Calculations on KSrCO<sub>3</sub>F (No. 187) (under uniaxial strain of +3% in the [0001] direction) with r2SCAN meta-GGA yield an average volume per atom of 16 Å³ per atom. In experiments on unstrained KSrCO3F (P-6m2), the volume is 16.07 Å³/atom (293 K, diffraction).

With HSE06 hybrid DFT, we obtain for a two-dimensional crystal of WMoTe<sub>4</sub> a conduction band minimum below the vacuum level of 3.5 eV.